DFT results

SbAsS3 (Pnma) by r2SCAN+rVV10 -> volume 23.7 Å^3/atom
NiCuAl (#63) by r²SCAN -> net spin moment 0.00 Bohr magnetons per atom
Ni2V4O9 (Cc) by HSE06 -> net spin moment 0.13 Bohr magnetons per atom
La3PN5 (I4/mcm) by r2SCAN+rVV10 -> bulk modulus K 139 GPa
hexagonal Mn5Si3 (#193) by r²SCAN -> volume 12.7 Å^3/atom; vs measured: volume = 12.44 Å³/atom (diffraction)
zeta-dimanganese nitride by r²SCAN -> crystal density 6.18 g/cm3, E_compound − E_competing phases 38 meV per atom, cohesive energy 4.20 eV atom⁻¹, DOS at the Fermi level 0.35 per eV per atom; vs measured: Mn2N (phase not stated): density = 6.51 g/cm³ (X-ray)
VB2O4 (#15) by r2SCAN+U -> shear modulus G 131.7 GPa, Young's modulus 325 GPa
LiMn(CO3)2 (#2) by r²SCAN -> enthalpy of formation -1.77 eV atom⁻¹
TmPt2B (#180), (11-22) face by r²SCAN -> work function Φ 4.27 eV
AgMg2AlSe4 (I-42m) by the RPA on the bulk modulus (on r2SCAN's orbitals) -> bulk modulus in the random-phase approximation 55 GPa
monoclinic CuMnO2, gap: own, wavelength: 589, thickness: 500 by r2SCAN+U+rVV10 with independent particles and r2SCAN+U+rVV10's gap, at long wavelengths -> static refractive index in the independent-particle approximation 2.64, Δn(ω→0) in the IPA 0.504
KAgNi2F6 (P4/mmm) by r2SCAN+U -> crystal density 4.99 g/cm3, E_compound − E_competing phases 14 meV per atom